Formula & Symmetry & Case & Method & Remark & Result & measured \\
\hline
CuAu-I-type MnPt & - & uniaxial [001] strain of +0.8% & MACE-MPA-0 (machine-learned potential) & - & average volume per atom 15 Å3/atom & unstrained MnPt (P4/mmm): volume = 13.79 Å³/atom (diffraction) \\
ZrHfWO6 & P312, #149 & - & DFT-PBEsol & doubtful: the cells may be in different spin or electronic states, so their differences needn't come from the stated change & wavenumber of the lowest-lying optical phonon at the Brillouin zone centre (negative if imaginary) 52.70 cm-1 & - \\